DFT results

Compound; Symmetry; Functional; ε_s; measured
perovskite CaMnO3; Pnma; r2SCAN, with HSE06's ε∞; 41.3; static permittivity = 40 (polycrystal, ac impedance)
Sr6HfO8; Fm-3m; r2SCAN0; 12.2; -